DFT results

Crystal, Symmetry, System, Theory, Remark, Result, experiment
CsCl-type titanium aluminide, -, -, r²SCAN, -, theoretical density 3.895 g/cm3; mean NN distance 2.747 Å; cell parameter a 3.172 Å; average of the 8 shortest interatomic distances from the Al site 2.747 Å, "TiAl (γ, P4/mmm): density = 3.83 g/cm³"
tetragonal Ti₂NbWAl₂, I4mm, -, r²SCAN, -, theoretical density 7.253 g/cm3; mean NN distance 2.761 Å; cell parameter a 4.659 Å; lattice parameter c 17.99 Å; mean Ti–neighbor distance (8 nearest neighbors) 2.768 Å; mean Nb–neighbor distance (8 nearest neighbors) 2.776 Å, -
orthorhombic CsRbAuBi, Ama2, -, r²SCAN, -, theoretical density 6.114 g/cm3; mean NN distance 3.183 Å; cell parameter a 7.340 Å; unit cell dimension b 7.969 Å; lattice parameter c 11.60 Å; average of the 2 shortest interatomic distances from the Rb site 3.551 Å, -
rhombohedral ordered In₀.₆Ga₀.₄N, R3m, -, r²SCAN, -, theoretical density 6.623 g/cm3; mean NN distance 2.025 Å; cell parameter a 3.391 Å; lattice parameter c 41.84 Å; average of the 4 shortest interatomic distances from the N site 2.084 Å, -
rhombohedral Sn₂Cd₃Se₂Te₃, R3m, -, r²SCAN, -, theoretical density 6.718 g/cm3; mean NN distance 2.985 Å; cell parameter a 4.274 Å; lattice parameter c 52.28 Å; mean radius of the first coordination shell around the cadmium site 2.965 Å, -
MoSi2-type Ti₂Zn, -, -, r²SCAN, -, theoretical density 5.547 g/cm3; mean NN distance 2.748 Å; cell parameter a 3.023 Å; lattice parameter c 10.56 Å; average of the 8 shortest interatomic distances from the Zn site 2.748 Å, "a = 3.04, c = 10.7 Å (MoSi2 type)"
Ca3Be2Cu2As4, P-3m1, -, r²SCAN, -, theoretical density 4.473 g/cm3; mean NN distance 2.512 Å; cell parameter a 4.057 Å; lattice parameter c 14.72 Å; average of the 7 shortest interatomic distances from the Be site 2.601 Å, -
tetragonal MgCd₂S₂Se, I4̄m2, -, PBEsol, -, theoretical density 4.323 g/cm3; mean NN distance 2.511 Å; cell parameter a 4.160 Å; lattice parameter c 17.41 Å; average of the 4 shortest interatomic distances from the Cd site 2.578 Å, -
tetragonal K₂MgBr₂I₂, I4/mmm, -, HSE06, -, theoretical density 3.380 g/cm3; mean NN distance 3.001 Å; cell parameter a 5.326 Å; lattice parameter c 17.88 Å; mean Br–neighbor distance (2 nearest neighbors) 2.663 Å, -
cubic ScTiCo₄, F4̄3m, -, r²SCAN, -, theoretical density 7.332 g/cm3; mean NN distance 2.495 Å; cell parameter a 6.677 Å; average of the 6 shortest interatomic distances from the Co site 2.361 Å, -
ReAlPb, I4mm, -, PBEsol, -, theoretical density 13.40 g/cm3; mean NN distance 2.698 Å; cell parameter a 3.386 Å; lattice parameter c 9.089 Å; average of the 10 shortest interatomic distances from the Pb site 2.920 Å, -
tetragonal Pd₃Hg, I4/mmm, -, r²SCAN, -, theoretical density 13.39 g/cm3; mean NN distance 2.835 Å; cell parameter a 4.011 Å; lattice parameter c 8.014 Å; average of the 12 shortest interatomic distances from the Hg site 2.835 Å, -
InGa4P5, I-4m2, -, r²SCAN, -, theoretical density 4.280 g/cm3; mean NN distance 2.385 Å; cell parameter a 3.913 Å; lattice parameter c 27.81 Å; average of the 4 shortest interatomic distances from the P site 2.401 Å, -
tetragonal ReInAl₂, I4/mmm, -, PBEsol, -, theoretical density 9.208 g/cm3; mean NN distance 2.822 Å; cell parameter a 4.018 Å; lattice parameter c 7.929 Å; average of the 12 shortest interatomic distances from the Re site 2.829 Å, -
trigonal Ca₂SrO₃, P3̄m1, -, r²SCAN, -, theoretical density 3.985 g/cm3; mean NN distance 2.450 Å; cell parameter a 3.484 Å; lattice parameter c 8.556 Å; average of the 6 shortest interatomic distances from the Ca site 2.433 Å, -
trigonal VInBiF₆, P3, -, r²SCAN, -, theoretical density 5.547 g/cm3; mean NN distance 2.147 Å; cell parameter a 5.902 Å; average of the 3 shortest interatomic distances from the Bi site 2.191 Å, -
rhombohedral BaCaPdGa, R3m, -, r²SCAN, -, theoretical density 4.404 g/cm3; mean NN distance 2.911 Å; cell parameter a 4.464 Å; lattice parameter c 23.18 Å; average of the 3 shortest interatomic distances from the Pd site 2.577 Å, -
orthorhombic CsKPdI₄, Pmmm, -, HSE06, -, theoretical density 3.849 g/cm3; mean NN distance 2.978 Å; cell parameter a 4.905 Å; unit cell dimension b 8.063 Å; lattice parameter c 8.575 Å; nearest-neighbor distance averaged over I atoms 2.632 Å, -
orthorhombic PtCu₃, Cmmm, -, r²SCAN, -, theoretical density 12.66 g/cm3; mean NN distance 2.587 Å; cell parameter a 5.249 Å; unit cell dimension b 7.036 Å; lattice parameter c 2.738 Å; average of the 12 shortest interatomic distances from the Cu site 2.618 Å, -
rhombohedral Ca₂ScTaO₆, R3̄, -, r²SCAN, -, theoretical density 5.399 g/cm3; mean NN distance 2.061 Å; cell parameter a 5.602 Å; lattice parameter c 13.65 Å; average of the 6 shortest interatomic distances from the Sc site 2.090 Å, -
Y2CuZnP2O2, P-4m2, -, r²SCAN, -, theoretical density 5.244 g/cm3; mean NN distance 2.314 Å; cell parameter a 3.822 Å; lattice parameter c 8.687 Å; average of the 4 shortest interatomic distances from the P site 2.409 Å, -
cubic Sr₂RuAlO₆, Fm3̄m, "biaxial ε∥ = +1%, (001) plane", HSE06, not the ground state, theoretical density 5.787 g/cm3; mean NN distance 2.075 Å; shortest Al nearest-neighbour distance 1.884 Å; longest Al–neighbour distance in the first coordination sphere 1.934 Å; perpendicular strain ε⊥ along the (001) normal -0.747 %, -
hexagonal Ti₄GaC₂As, P6̄m2, -, r²SCAN, -, theoretical density 5.554 g/cm3; mean NN distance 2.280 Å; cell parameter a 3.131 Å; lattice parameter c 12.68 Å; average of the 3 shortest interatomic distances from the Ti site 2.136 Å, -
hexagonal hydrogen, P6₃/mmc, at 1 GPa, HSE06+D3, -, theoretical density 0.197 g/cm3; mean NN distance 0.743 Å; shortest H nearest-neighbour distance 0.743 Å; longest H–neighbour distance in the first coordination sphere 0.743 Å, "H2 (solid, P63/mmc) at ambient pressure: density = 0.088 g/cm³"
tetragonal Cd₄SnTe₅, I4/mmm, -, r²SCAN, -, theoretical density 6.950 g/cm3; mean NN distance 3.030 Å; cell parameter a 4.332 Å; lattice parameter c 30.72 Å; average of the 6 shortest interatomic distances from the Cd site 3.064 Å, -
hexagonal ZrPdGe, P6̄2m, -, PBEsol, -, theoretical density 8.910 g/cm3; mean NN distance 2.628 Å; cell parameter a 6.733 Å; lattice parameter c 3.849 Å; average of the 11 shortest interatomic distances from the Zr site 2.933 Å, -
L12 Ni3Pd, Pm-3m, -, r²SCAN, -, theoretical density 9.981 g/cm3; mean NN distance 2.552 Å; cell parameter a 3.609 Å; average of the 12 shortest interatomic distances from the Pd site 2.552 Å, -
orthorhombic Ca₂BiInS₅, Cmc2₁, -, HSE06, -, theoretical density 4.412 g/cm3; mean NN distance 2.626 Å; cell parameter a 3.969 Å; unit cell dimension b 17.44 Å; lattice parameter c 12.28 Å; average of the 8 shortest interatomic distances from the Ca site 3.084 Å, -
cubic ZrIrAuAl, F4̄3m, -, PBEsol, -, theoretical density 12.60 g/cm3; mean NN distance 2.790 Å; cell parameter a 6.444 Å; average of the 8 shortest interatomic distances from the Au site 2.790 Å, -
monoclinic CsK₂Ag₂H₅, C2/m, -, PBEsol, -, theoretical density 3.965 g/cm3; mean NN distance 2.292 Å; cell parameter a 12.10 Å; unit cell dimension b 3.272 Å; lattice parameter c 10.01 Å; conventional unit-cell parameter β 114.1 degrees, -
tetragonal NaZnAs, P4/nmm, -, r²SCAN, -, theoretical density 4.503 g/cm3; mean NN distance 2.726 Å; cell parameter a 4.139 Å; lattice parameter c 7.030 Å; average of the 4 shortest interatomic distances from the Zn site 2.575 Å, a = 4.176 Å
fluorite-type nickel disilicide, -, "biaxial ε∥ = +1%, (001) plane", r²SCAN, -, theoretical density 4.856 g/cm3; mean NN distance 2.337 Å; shortest Ni nearest-neighbour distance 2.337 Å; longest Ni–neighbour distance in the first coordination sphere 2.337 Å; perpendicular strain ε⊥ along the (001) normal -1.291 %, "unstrained NiSi2 (cubic, Fm-3m): density = 4.83 g/cm³ (298 K)"